Computed values

At the GGA-PBEsol level, FrCs3Br4 (space group Cmmm) shows an E_form of -1.9 eV atom⁻¹. According to GGA-PBEsol, Ti2MoSn (space group Ama2) has an E_form of -0.3 eV atom⁻¹. According to PET-OMat-S (machine-learned potential), LaAg3Al2 (space group P6/mmm) has an E_form of -0.3 eV atom⁻¹. At the PET-OMat-S (machine-learned potential) level, ordered Cd0.2Hg0.8Se (space group Imm2) shows an E_form of -0.3 eV atom⁻¹. At the GGA-PBEsol level, HgZn2SeTe2 (space group P3m1) shows an E_form of -0.3 eV atom⁻¹. According to r²SCAN, ordered VMo0.25W0.75 (space group Fmmm) has an E_form of -0.1 eV atom⁻¹. At the GGA-PBEsol level, BaSr3Pd (space group Pm-3m) shows an E_form of -0.2 eV atom⁻¹. According to r²SCAN, MgScAg4 (space group F-43m) has an E_form of -0.1 eV atom⁻¹. At the PET-OMat-S (machine-learned potential) level, Ti2Si (space group I4/mcm) shows an E_form of -0.7 eV atom⁻¹. According to DFT-LDA, dititanium nitride (Ti2N) (space group Pmmn) has an E_form of -1.5 eV atom⁻¹. As measured, Ti2N (P42/mnm) has a formation enthalpy of -397.4 kJ/mol (handbook value quoted as experimental). At the vdW-DF-cx level, Hf2Se4I3Br (space group P1) (remark: doubtful: it includes the strain energy of another functional's geometry) shows an E_form of -1.1 eV atom⁻¹. At the DFT-LDA level, TiSn3Te8 (space group P2/m) (remark: doubtful: it includes the strain energy of another functional's geometry) shows an E_form of -0.2 eV atom⁻¹. At the HSE level, Sc2SnTe (space group R3m) shows an E_form of -0.9 eV atom⁻¹. According to DFT-LDA, Ga2B4As3Sb3 (space group P3m1) (remark: doubtful: it includes the strain energy of another functional's geometry) has an E_form of 0.2 eV atom⁻¹. At the optB86b-vdW level, Pt3PdSi2 (space group Cm) (remark: doubtful: it includes the strain energy of another functional's geometry) shows an E_form of -0.6 eV atom⁻¹. According to SCAN, NbIr3 (space group Pm-3m) has an E_form of -0.8 eV atom⁻¹. According to r²SCAN, Zr3TiSe2Te6 (space group P2/m) (remark: doubtful: it includes the strain energy of another functional's geometry) has an E_form of -1.1 eV atom⁻¹. At the HSE level, Ta2WMoN4 (space group P3m1) (remark: doubtful: it includes the strain energy of another functional's geometry) shows an E_form of -0.7 eV atom⁻¹. According to PET-OMat-S (machine-learned potential), Hf2TaWC4 (space group Cmmm) has an E_form of -0.6 eV atom⁻¹. According to GGA-PBEsol, CsNaCdO2 (space group C2/m) has an E_form of -1.2 eV atom⁻¹. At the optB88-vdW level, Pt2Cu3Al3 (space group P-62m) shows an E_form of -0.5 eV atom⁻¹. According to PET-OMat-S (machine-learned potential), In2Al3As3Bi2 (space group Imm2) has an E_form of -0.1 eV atom⁻¹. At the optPBE-vdW level, TiMo3C2P2 (space group P3m1) shows an E_form of -0.5 eV atom⁻¹. According to r²SCAN, CaAlSb (space group I4/mmm) has an E_form of -0.5 eV atom⁻¹. According to AM05, W3TiN4 (space group Pm) (remark: doubtful: it includes the strain energy of another functional's geometry) has an E_form of -0.7 eV atom⁻¹. According to PET-MAD-S 1.6 (machine-learned potential), Ag5Mg (space group R32) has an E_form of -0.1 eV atom⁻¹. According to SevenNet-0 (machine-learned potential), BaSrB2S5 (space group P1) has an E_form of -1.2 eV atom⁻¹. At the r2SCAN+D3(BJ) level, KCd2InSe2S2 (space group Fmm2) (remark: doubtful: it includes the strain energy of another functional's geometry) shows an E_form of -0.9 eV atom⁻¹. At the r2SCAN+SOC level, ZrCuGe (space group P4/nmm) shows an E_form of -0.6 eV atom⁻¹. According to DFT-LDA, YZn3Ni2 (space group Cmmm) (remark: doubtful: it includes the strain energy of another functional's geometry) has an E_form of -0.4 eV atom⁻¹. According to r²SCAN, SrCoSi (space group P4/nmm) has an E_form of -0.4 eV atom⁻¹. According to GGA-PBEsol, HfPt4 (space group I4/m) has an E_form of -0.7 eV atom⁻¹.